DFT results

| formula | symmetry | system | functional | volume [Å³/atom] | lab value |
|---|---|---|---|---|---|
| tetragonal ZnSr2O2ClBr | I4mm | - | vdW-DF-C09 | 19 | - |
| rhombohedral BaSiF6 | R-3m | - | DFT (PBEsol) | 13 | volume = 13.08 Å³/atom (diffraction) |
| tetragonal MnRb2I4 | I4/mmm | -1.5% biaxial strain in the (001) plane | DFT (PBEsol) | 40 | - |
| monoclinic AlIn3N3As | Pm | - | PET-MAD-S 1.6 (machine-learned potential) | 18 | - |
| In2Ga2STe3 | P3m1 | - | r2SCAN+D3(BJ) | 31 | - |
| orthorhombic Co2WTa3 | Fmm2 | +1.5% biaxial strain in the (001) plane | optB86b-vdW | 15 | - |
| monoclinic AuCaO2 | C2/m | - | r2SCAN meta-GGA | 14 | - |
| orthorhombic ZnCdSe2 | Pmc2_1 | - | r2SCAN meta-GGA | 26 | - |
| tetragonal AlCuHf | P4/nmm | - | r2SCAN+SOC | 17 | - |
| Li2YO6I | R-3 | at 4 GPa | DFT (PBEsol) | 11 | - |
| BaBO3 | P1 | at 1.5 GPa | HSE06 hybrid DFT | 15 | - |
| tetragonal B2PAs | P-4m2 | at 16 GPa | PET-OMat-S (machine-learned potential) | 12 | - |
| sphalerite ZnSe | - | at 0.5 GPa | MACE-MPA-0+D3(BJ) (machine-learned potential) | 23 | ZnSe (F-43m) at ambient pressure: volume = 22.76 Å³/atom (diffraction) |
| monoclinic SnSi6C | Cm | - | r2SCAN+SOC | 19 | - |
| FeB-type LaSi | - | - | r2SCAN+rVV10 | 26 | volume = 25.16 Å³/atom (diffraction) |
| cubic In4P3Bi | P-43m | - | revPBE0 | 29 | - |
| cubic V4NbTi | F-43m | - | SevenNet-0 (machine-learned potential) | 15 | - |
| monoclinic NaN3 | C2/m | - | DFT (PBEsol) | 15 | - |
| Ti2W | I4/mmm | +1.5% biaxial strain in the (001) plane | vdW-DF2 | 18 | - |
| hexagonal perovskite Ta4Ba5O15 | - | +1.6% uniaxial strain along [1-100] | r2SCAN50 | 14 | unstrained Ta4Ba5O15 (P-3m1): volume = 14.29 Å³/atom (298 K, diffraction) |
| Zr2NbIn | P4/mmm | - | vdW-DF-cx | 21 | - |
| monoclinic ZrHf2S6 | Cm | -1% uniaxial strain along [100] | r2SCAN0 | 23 | - |
| tetragonal Ga3Ru2 | I4/mmm | -0.75% uniaxial strain along [100] | r2SCAN meta-GGA | 14 | - |
| hexagonal Ta4C2SiGe | P-6m2 | - | HSE06 hybrid DFT | 14 | - |